formula  space group  system  theory  result  expt.
ScSeS  P1̄  -  r2SCAN  B_0 57 GPa  -
Bi₄Te₃Se₃  R3m  interstitial H atom (Hᵢ)  r²SCAN+rVV10, against HSE06's band edges  formation energy of interstitial H⁺ with the Fermi level at the valence band maximum 0.83 eV  -
Ag2HgSnTeSe3  P1  -  r2SCAN  net magnetic moment μ 0.0 μB per atom  -
defect chalcopyrite Ga₂MnSe₄  -  gap: HSE06, wavelength: 589, thickness: 500  r2SCAN  calculated E_P at the smallest direct gap 1.81 eV  -
CaAl2Si2-type Cd₂BaAs₂ (101̄2)  P3̄m1  -  r2SCAN  specific surface energy 0.6 J/m^2  -
Ba3Sn2O7  I4/mmm  -  r²SCAN+rVV10  electron effective mass 0.39 m₀  -
Zr₅BaO₁₁  P2₁/c  -  r2SCAN  mean atomic volume 15 Å³/atom  -
Nb₅Ge₃B  P6₃/mcm  -  r2SCAN  heat of formation -0.6 eV/atom  -
HfTl₂Te₃ (1 0 1̄)  P2₁/m  -  r2SCAN  specific surface energy 0.1 J/m^2  -
YbNaS₂  R3̄m  -  r²SCAN+rVV10  mean atomic volume 22 Å³/atom  volume 22.07 Å³/atom (diffraction)
ZnTe  F-43m  -  HSE06  calculated band gap 2.1 eV  band gap 2.39 eV (2 K)
Ti₄MgN₅  Immm  -  r2SCAN  hydrogen adsorption energy calculated with the r²SCAN functional 0.25 eV; nitrogen adsorption energy calculated with the r²SCAN functional 0.70 eV; E_ads(H) − E_ads(N) (r2SCAN) -0.45 eV  -
Al₄HfC₄  P3̄m1  -  r2SCAN  formation energy E_f of the most favorable swap defect between two different elements 2.83 eV  -
Hf₈Mg₁₅AgO₃₂  Cm  -  r2SCAN  calculated band gap 0.9 eV  -
TmCoSi  P4/nmm  -  a learned potential, on slabs that it relaxed and DFT didn't  ⟨γ⟩_Wulff (MLIP-relaxed slabs, not DFT-relaxed) 1.59 J/m^2; surface area share of the dominant form in the equilibrium morphology (slabs relaxed by ML potential, not DFT) 36 %; equilibrium crystal shape (ECS) flatness (slabs relaxed by ML potential, not DFT) 1.649; Wulff shape elongation (MLIP-relaxed slabs, no DFT relaxation) 1; equilibrium morphology sphericity (slabs optimised by ML potential, not by DFT) 0.90  -
Sr2Sc2O5  C2/m  -  r2SCAN  heat of formation -3.4 eV/atom  -
Co₃B (1 0 1)  Pnma  -  r2SCAN  vacuum work function 4.5 eV  -
Ti2Ir3Si4  Cmce  -  r2SCAN  net magnetic moment μ 0.0 μB per atom  -
ZnCu₂SiSeS₃  Cm  -  r2SCAN  ρ 4.40 g/cm3; formation energy ΔE_cp relative to the most competing phases 10 meV/atom; E_coh 3.78 eV/atom  -
Zr₄C₃  C2/m  -  PBEsol  mean atomic volume 14 Å³/atom  -
half-Heusler MgLiP  F4̄3m  -  HSE06  mean atomic volume 18 Å³/atom  -
Li₅As₄  C2/m  -  r2SCAN  mean atomic volume 18 Å³/atom  -
Na6MgZr3Si2O8(PO4)4  P1  -  a hybrid's calculation of manganese's light (HSE06 ΔSCF on r²SCAN+U's structure, scaled to measurement)  E_em(Mn²⁺) 2.034 eV  -
LaPt6Ga4  P-6m2  -  r2SCAN  net magnetic moment μ 0.0 μB per atom  -